First-principles data

crystal & space group & system & theory & remark & volume [Å³ per atom] & expt. \\
\hline
intermetallic HfAg₅Sn₂ & Pmm2 & - & r2SCAN meta-GGA & - & 19.5 & - \\
Ni & Fm3̄m & - & DFT-LDA & - & 10.0 & volume = 10.94 Å³/atom (293 K, diffraction) \\
YScO₃ (yttrium scandium oxide) & R3̄c & - & DFT (PBEsol) & - & 12.3 & - \\
ordered Mg₀.₅Cd₀.₅Se & R3m & - & DFT (PBE) & - & 28.3 & - \\
LiHZnP₂O₇ & P1̄ & - & DFT (PBE) & - & 10.7 & - \\
hexagonal ZnTe & P6₃mc & - & bond-order (force field) & - & 27.4 & volume = 27.59 Å³/atom (diffraction) \\
HfZrSe4 & I-4m2 & - & r2SCAN meta-GGA & - & 26.8 & - \\
intermetallic BaPb₃ & R3̄m & - & TPSS & - & 33.7 & - \\
Ruddlesden-Popper Sr2ZrO4 & I4/mmm & -3% biaxial strain in the (001) plane & PET-OMat-S (machine-learned potential) & - & 15.2 & - \\
MoSeS & C2/m & -2% biaxial strain in the (100) plane & SevenNet-0+D3(BJ) (machine-learned potential) & - & 18.3 & - \\
ordered In₀.₆Al₀.₄P & Imm2 & - & DFT (PBEsol) & - & 23.2 & - \\
InY₃Al₂N₆ (indium yttrium aluminum nitride) & P3m1 & - & DFT-LDA & - & 14.7 & - \\
NbW2MoSi8 & Cmmm & -3% biaxial strain in the (100) plane & PET-OMat-S (machine-learned potential) & - & 13.2 & - \\
PbCaTi₂O₆ (lead calcium titanium oxide) & I4̄2m & - & r2SCAN meta-GGA & - & 11.7 & - \\
TaNbMoSi₆ (tantalum niobium molybdenum silicide) & P2 & +1% uniaxial strain along [001] & PET-MAD-S 1.6 (machine-learned potential) & - & 14.1 & - \\
MgScAlO4 & R3m & at 8 GPa & rigid-ion Morse (force field) & - & 10.3 & - \\
WMo₂Si₆ (tungsten molybdenum silicide) & C222 & +3% biaxial strain in the (010) plane & PET-OMat-S (machine-learned potential) & - & 14.2 & - \\
Sr₂TiNbO₆ (strontium titanium niobium oxide) & P4/mmm & +3% uniaxial strain along [100] & SevenNet-0 (machine-learned potential) & - & 13.2 & - \\
Bi₂TiAlO₆ (bismuth titanium aluminum oxide) & P4/mmm & - & DFT (PBEsol) & - & 11.4 & - \\
LaZn5 & P6/mmm & - & AM05 & - & 17.2 & volume = 18.36 Å³/atom (296 K, diffraction) \\
ordered SrHf₀.₅Ti₀.₅O₃ & I4/m & +2% biaxial strain in the (110) plane & MACE-MPA-0 (machine-learned potential) & - & 13.4 & - \\
TaWTe₈ (tantalum tungsten telluride) & P422 & - & SevenNet-0 (machine-learned potential) & doubtful: it relaxed to a cell whose proportions differ from the given one's by over 8% & 30.2 & - \\
ordered Hg₀.₅Cd₀.₅S & Cm & - & DFT (PBE) & - & 26.5 & - \\
w-BN & - & +3% uniaxial strain along [0001] & MACE-MPA-0+D3(BJ) (machine-learned potential) & - & 5.9 & unstrained BN (F-43m): volume = 5.91 Å³/atom (diffraction) \\
CdZnW2O8 & P2 & +1.6% biaxial strain in the (100) plane & PBEsol+U & - & 11.8 & - \\
TiGe₃O₆ & P4/mmm & - & DFT-LDA & - & 10.6 & - \\
Mg3ZnO4 & Cmmm & - & RPBE+D3 & - & 9.7 & - \\
CuPt-ordered GaP₀.₅As₀.₅ & R3m & +0.75% biaxial strain in the (0001) plane & DFT (PBE) & - & 22.5 & - \\
ordered MoSe₁.₂₅S₀.₇₅ & Cm & -0.5% uniaxial strain along [010] & DFT-LDA & - & 18.6 & - \\
NiAs-type NiSb & - & - & PET-OMat-S (machine-learned potential) & - & 17.5 & volume = 17.28 Å³/atom (diffraction) \\
Ga₃PAs₂ & P6₃mc & - & PET-MAD-S 1.6+D3(BJ) (machine-learned potential) & - & 21.6 & - \\
orthorhombic NiGe & Pnma & +1.5% biaxial strain in the (001) plane & PET-OMAD-S (machine-learned potential) & - & 13.2 & unstrained NiGe (Pnma): volume = 13.40 Å³/atom (diffraction) \\